[HSE] MgAl2SnN4 (I-4): calculated minimum direct energy gap = 3.39 eV
[r2SCAN+U ΔSCF, scaled to measurement] F1 Gd1 O2 Sr1 (Pnma): estimated position of the lowest-energy 4f–5d absorption of trivalent cerium = 2.78 eV
[HSE] Cu1 N4 Sc1 Ti2 (P-3m1): calculated minimum direct energy gap = 2.07 eV
[GGA-PBEsol] C-type Sm2O3 (remark: 4f levels left out): calculated band gap Eg = 3.76 eV; vs experimental value: band gap = 4.81 eV (cubic bixbyite, powder, diffuse reflectance)
[r²SCAN] C2 Re3 Tc1 (P6_3/mmc): E_f = -0.09 eV per atom
[r2SCAN+D4] As1 O6 Sb1 Si1 (P312): density = 5.46 g/cm3
[r2SCAN+rVV10] Cd1 H2 O4 Pt1 (C2/c): average volume per atom = 10.6 Å³ per atom
[HSE] ordered CsBa0.5Sr0.5Br3 (P2_1/c): calculated minimum direct energy gap = 5.81 eV
[HSE] Mn2 O6 Pb1 (P-31m): calculated minimum direct energy gap = 2.31 eV, calculated Eg^SOC = 2.20 eV
[PBEsol with ACBN0's U's] Na3 O6 Pr2 Y1 (Fddd) (remark: 4f levels left out): calculated Eg (ACBN0) = 6.00 eV
[r²SCAN] Nb4 Ni14 Sb2 Tl1 (I4/mmm): average volume per atom = 14.5 Å³ per atom
[r2SCAN+U] Cr2 Ni5 O8 (Immm), elements: metals: energy cost of the most favourable interchange of two atoms of different species = -0.11 eV